Crystal & Space group & Case & Method & Remark & Result & measured \\
\hline
Mg$_{4}$ZrZn$_{5}$ & P4/mmm & (110) slab, 4.5-Å-thick slab & GGA-PBEsol & doubtful & electronic density of states near the Fermi level (within about 0.2 eV) 0.535 states/eV per atom & - \\
triclinic CaSi$_{2}$O$_{5}$ & - & - & r²SCAN+rVV10 & - & formation energy from the elements -3.2 eV atom⁻¹ & formation enthalpy = -2483 kJ/mol (by high-temperature oxide melt calorimetry) \\
Y$_{9}$Sn$_{3}$PTe$_{5}$ & C2 & two widely spaced dopants & TM & - & electronic density of states near the Fermi level (within about 0.4 eV) 0.282 states/eV per atom & - \\
Sr$_{2}$NiCu$_{3}$Si$_{2}$ & P3m1 & (11$\bar{2}$0) slab, 6.1-Å-thick slab & r²SCAN & - & work function 3.4 eV & - \\